Computed values

Within PET-OMAD-S (machine-learned potential), ZrTaNbN₃ (Imm2, orthorhombic) (remark: without LO-TO splitting) is found to have a top optical phonon of 611 cm⁻¹.
Within DFT-PBEsol, ordered Zr₀.₇₅Hf₀.₂₅O₂ (Pmm2, orthorhombic) (uniaxially strained by +2% along [001]) (remark: doubtful) is found to have a hole mass (harmonic mean over directions) of 1.220 m_e.
HfTaAl₃C₄ (P6̄m2, hexagonal) (uniaxially strained by +1.6% along [11̄00]) was studied in DFT-PBEsol, where its density of states within about 0.4 eV of the Fermi level equals 0.133 states/eV per atom, its energy relative to the unstrained cell equals 3.013 meV/atom and its uniaxial stress, positive in tension equals 5.549 GPa.
Within DFT-r2SCAN, Sn9Pb3O16 (C222) is found to have an energy of formation of -1.28 eV per atom.
AgAu₂ (Immm, orthorhombic) ((001) biaxial strain, ε = -1.5%) was studied in EAM (force field) (remark: without LO-TO splitting), where its top optical phonon equals 144 cm⁻¹.
Within DFT-PBE, Al₄NPSb₂ (R3m, rhombohedral) (remark: doubtful: it includes the strain energy of another functional's geometry) is found to have an energy of formation of -0.14 eV per atom.
Hg₅S₂Se₂Te (Imm2, orthorhombic) (Imm2 atomic arrangement with 29% mixed pairs) was studied in DFT-PBEsol, where its lattice constant a equals 4.338 Å, its lattice constant b equals 4.338 Å, its lattice constant c equals 30.40 Å, its density equals 7.851 g/cm³ and its mean distance to the nearest neighbour equals 2.629 Å.
Within DFT-PBEsol, In₄AlBP₆ (P3m1, trigonal) is found to have a volume of 22.2 Å³ per atom.
Within SevenNet-l3i5 (machine-learned potential), Ag6GaSb (Pmm2) (-2.25% uniaxial strain along [100], other dimensions held) is found to have an energy relative to the unstrained cell of 3.166 meV/atom and a uniaxial stress, positive in tension of -2.489 GPa.
N-phase sodium metaniobate was studied in DFT-PBE, where its calculated band gap equals 2.84 eV. When NaNbO3 (Pbcm) is measured, the band gap is 3.4 eV (photoconductivity).
BaSrHgP2 (P3m1) was studied in PET-OMAD-S (machine-learned potential), where its bulk modulus equals 43 GPa.
Within DFT-PBE, a two-dimensional structure of tungsten(IV) sulfide (uniaxially strained by -0.5% along a shortest lattice vector) (remark: without LO-TO splitting) is found to have a top optical phonon of 423 cm⁻¹.
YSc₄N₅ (I4/mmm, tetragonal) was studied in DFT-PBEsol, where its volume equals 11.8 Å³ per atom.
Pb₂ZrFeO₆ (Fm3̄m, cubic) was studied in DFT-r2SCAN, where its density of states within about 0.2 eV of the Fermi level equals 0.384 states/eV per atom, its spin polarisation near the Fermi level equals -99.99 % and its largest spin moment on one atom equals 1.701 μB.
Within LAK, delafossite silver indium oxide (R3̄m, rhombohedral) is found to have a calculated band gap of 0.86 eV. As measured, AgInO2 (R-3m) has a band gap of 2.1 eV (3-layer polytype, powder, diffuse reflectance).
Within DFT-PBE, Ti2NbVO8 (Cmm2) (+3.6% uniaxial strain along [010], other dimensions held) is found to have a net moment of 0.17 μB per atom.